DFT results

DD-PBE0+SOC predicts that Cd4HgTe5 (I-4m2, #119) has a computed largest energy gap near the Fermi level of 0.656 eV and a computed HOMO-LUMO energy gap ΔE_HL of 0.656 eV. In the lab, Cd4HgTe5 (alloy, F-43m) shows a band gap of 1.05 eV (300 K, optical transmission). LAK gives substitutional hydrogen on the oxygen site (H_{O}) (next to 1 Te) in γ-TeO2 (1 in 16) a computed largest energy gap near the Fermi level of 1.688 eV and a computed HOMO-LUMO energy gap ΔE_HL of 0.854 eV. Experimentally, undoped TeO2 (amorphous) has an optical gap of 3.79 eV (bulk glass). DD-r2SCANH gives Mn on the Y site in Y2C3N6 (C2/m) (dopant: Mn, 12.5%) a computed largest energy gap near the Fermi level of 2.260 eV, a computed HOMO-LUMO energy gap ΔE_HL of 1.991 eV, a total spin magnetic moment of the cell of 4 μ_B and a max. atomic spin moment m_s of 3.859 μ_B. GW (G0W0@HSE06) predicts that substitutional indium on the scandium site (In_{Sc}) (site 1 of 2) in YSc4AlN6 (Pmmm, #47) (1 in 8) has a computed largest energy gap near the Fermi level of 1.770 eV and a computed HOMO-LUMO energy gap ΔE_HL of 1.770 eV. DFT-HSE06 predicts that a neutral Hf vacancy in Sc2HfSiO7 (Cm) (44-atom cell) has a computed largest energy gap near the Fermi level of 2.924 eV, a computed HOMO-LUMO energy gap ΔE_HL of 2.388 eV, a total spin magnetic moment of the cell of 4 μ_B and a max. atomic spin moment m_s of 0.847 μ_B. DFT-PBEsol gives Cl substituting for Br in FrMnBr3 (P63/mmc) (1 in 18) (remark: not the ground state) a computed largest energy gap near the Fermi level of 0.903 eV and a computed HOMO-LUMO energy gap ΔE_HL of 0.903 eV. DFT (LDA) predicts that substitutional oxygen on the nitrogen site (O_{N}) (next to 1 Al and 5 Sc) in YSc3Al2N6 (Cm, #8) (4.17% O) has a computed largest energy gap near the Fermi level of 0.453 eV and a computed HOMO-LUMO energy gap ΔE_HL of 0.000 eV. PBE0-1/3 gives substitutional titanium on the aluminum site (Ti_{Al}) (site 3 of 7) in GaAl7Sb8 (P3m1, #156) (1 in 21) (remark: doubtful) a computed largest energy gap near the Fermi level of 1.663 eV and a computed HOMO-LUMO energy gap ΔE_HL of 1.663 eV. DFT-PBEsol predicts that a neutral vacant zirconium site (Va_{Zr}) (site 1 of 2) in HfZr3O8 (C222, #21) (36-atom cell) has a computed largest energy gap near the Fermi level of 3.232 eV and a computed HOMO-LUMO energy gap ΔE_HL of 0.000 eV. DFT-HSE06 predicts that RbCdIrCl6 (P312, #149) has a computed largest energy gap near the Fermi level of 3.841 eV and a computed HOMO-LUMO energy gap ΔE_HL of 3.841 eV. DFT-PBEsol gives substitutional lead on the aluminum site (Pb_{Al}) in Ga2AlPAs2 (C2, #5) (1 in 6) a computed largest energy gap near the Fermi level of 0.524 eV and a computed HOMO-LUMO energy gap ΔE_HL of 0.000 eV. HLE16 predicts that substitutional aluminum on the lead site (Al_{Pb}) in PbCdSn2Se4 (P-1, #2) (1 in 4) has a computed largest energy gap near the Fermi level of 1.340 eV and a computed HOMO-LUMO energy gap ΔE_HL of 0.000 eV. DFT-HSE06 gives neutral oxygen in an interstitial position (O_{i}) in Ge8S3Se5 (P1, #1) (32-atom cell) a computed largest energy gap near the Fermi level of 1.611 eV and a computed HOMO-LUMO energy gap ΔE_HL of 1.611 eV. DFT-HSE06 predicts that substitutional hydrogen on the oxygen site (H_{O}) (site 1 of 3) in Bi2SO6 (C2/c, #15) (2.78% H) has a computed largest energy gap near the Fermi level of 2.404 eV, a computed HOMO-LUMO energy gap ΔE_HL of 1.540 eV, a total spin magnetic moment of the cell of 1 μ_B and a max. atomic spin moment m_s of 0.427 μ_B. HSE06+D3(BJ) predicts that BS2 (P21/c) has a computed largest energy gap near the Fermi level of 3.305 eV and a computed HOMO-LUMO energy gap ΔE_HL of 3.305 eV. DFT-r2SCAN predicts that Ru substituting for Ag in AgAlO2 (P63/mmc) (1 in 8) has a computed largest energy gap near the Fermi level of 0.203 eV and a computed HOMO-LUMO energy gap ΔE_HL of 0.000 eV. Experiment gives AgAlO2 (Pna21) an optical gap of 2.8 eV (give or take 0.1, at an unstated temperature, by diffuse reflectance, on a powder). M08-HX gives S substituting for Te in hexagonal GaTe (P63/mmc) (1 in 16) a computed largest energy gap near the Fermi level of 3.029 eV and a computed HOMO-LUMO energy gap ΔE_HL of 3.029 eV. Experiment gives GaTe (P63/mmc) a smallest direct gap of 1.45 eV (film, optical transmission). DFT-HSE06 predicts that HfGe3Si2N8 (R3m) has a computed largest energy gap near the Fermi level of 3.016 eV and a computed HOMO-LUMO energy gap ΔE_HL of 3.016 eV. HSE06+D3(BJ) predicts that a neutral Se vacancy (site 3 of 5) in HfSn3S3Se5 (P3m1) (36-atom cell) has a computed largest energy gap near the Fermi level of 0.750 eV and a computed HOMO-LUMO energy gap ΔE_HL of 0.750 eV. DFT-HSE06 predicts that a neutral vacant oxygen site (Va_{O}) (next to 1 Fe and 3 Ti) in FeTi2O5 (P-1, #2) (32-atom cell) has a computed largest energy gap near the Fermi level of 1.450 eV, a computed HOMO-LUMO energy gap ΔE_HL of 1.450 eV, a total spin magnetic moment of the cell of 0.000 μ_B and a max. atomic spin moment m_s of 3.604 μ_B. DFT-HSE06 predicts that Zn6S2Se3Te (Cm) has a computed largest energy gap near the Fermi level of 2.118 eV and a computed HOMO-LUMO energy gap ΔE_HL of 2.118 eV. DFT (LDA) predicts that substitutional gallium on the silicon site (Ga_{Si}) in chalcopyrite ZnSiAs2 (12.5% Ga) has a computed largest energy gap near the Fermi level of 1.077 eV and a computed HOMO-LUMO energy gap ΔE_HL of 0.000 eV. Experimentally, undoped ZnSiAs2 (I-42d) has a band gap of 1.7 eV. r2SCAN+D3(BJ) predicts that In6Si6PTe17 (Cm, #8) has a computed largest energy gap near the Fermi level of 0.630 eV and a computed HOMO-LUMO energy gap ΔE_HL of 0.000 eV. DD-r2SCANH gives Cd5S3Se2 (C2, #5) a computed largest energy gap near the Fermi level of 2.238 eV and a computed HOMO-LUMO energy gap ΔE_HL of 2.238 eV.